First-principles data

r²SCAN+D4 predicts that MnB4 (P21/c) has a bulk modulus K of 286 GPa. When it is measured, the bulk modulus is 254 GPa (monoclinic, Peierls-distorted, synchrotron powder X-ray diffraction in diamond anvil cell).
revPBE+D3 predicts that NaV2O4 (C2/c) has a mean atomic volume of 11 A^3/atom. Experimentally, it has a volume of 11.58 Å³/atom (293 K, diffraction).
PBE+D3 predicts that tetragonal Nd4InSbS9 (No. 96) has a mean atomic volume of 23 A^3/atom. Measurements on it find a volume of 23.53 Å³/atom (293 K, diffraction).
GGA-PBEsol predicts that orthorhombic CaSi2B2O8 (No. 62) has a unit-cell edge length a of 8.048 Å, a unit cell dimension b of 7.730 Å and a cell length c of 8.771 Å. When it is measured, a = 8.038, b = 8.752, c = 7.73 Å (danburite (orthorhombic Pnam), 300 K, Pnam setting, X-ray diffraction, on the paper's own axes).